Simulation summary

Compound	Space group	lab value	Functional	Shear modulus [GPa]	Young's modulus [GPa]	Poisson ratio	Density [g/cm³]	Hydrostatic bulk modulus [GPa]	Universal anisotropy index
Hf9W4Fe	P63/mmc, no. 194	-	r²SCAN	55.4	147	0.33	14.5	145	0.01
Sr5Al2As6	Pbam, no. 55	-	r2SCAN+rVV10	35.3	85.7	0.21	4.47	49.9	0.09
Ga2SeO6	P42/mnm, no. 136	-	r²SCAN	113	290	0.28	6.03	211	1.1
Ni3Sn2	R-3m, no. 166	-	r²SCAN	58.8	153	0.31	8.93	131	0.11
La5Pt4AuAl15	I4mm, no. 107	-	r²SCAN	49.4	127	0.28	6.73	96.0	0.09
Sc3PtAl3Ge2	P-62m, no. 189	-	r²SCAN	73.4	181	0.23	5.87	113	0.26
BaLa2S4	I-42d	BaLa2S4 (Th3P4 type, I-43d): density = 5.09 g/cm³ (X-ray density)	r2SCAN+rVV10	34.9	89.2	0.28	5.09	66.4	0.29
BaIr2PdGa4	R-3m	-	r²SCAN	47.2	121	0.29	9.91	90.5	1.0
ScNi4Rh	F-43m, no. 216	-	r²SCAN	90.2	233	0.29	8.48	188	0.02
C11H17NO	C2	-	r2SCAN+rVV10	4.9	12.6	0.29	1.21	9.9	0.43
C3H7ClFN	P21/c	-	r2SCAN+rVV10	8.4	21.6	0.29	1.61	15.3	2.0
LaPd2GaGe	P4/nmm	-	r²SCAN	28.4	78.7	0.38	8.42	113	1.9
LaRh6Sn3Si	P-6m2, no. 187	-	r²SCAN	70.4	185	0.32	9.88	167	0.31
InAlSeS2	Cmc21, no. 36	-	r2SCAN+rVV10	20.8	52.7	0.27	4.05	31.8	2.2
CaSiO3	C2/c, no. 15	bulk modulus = 86 GPa (single crystal, single-crystal X-ray diffraction in a diamond-anvil cell to 9.94 GPa); CaSiO3 (wollastonite, P-1): density = 2.91 g/cm³	r²SCAN	44.1	112	0.27	3.09	63.4	3.8
TbZrSb	I4/mmm	-	r2SCAN+rVV10	45.6	116	0.28	8.19	87.0	0.65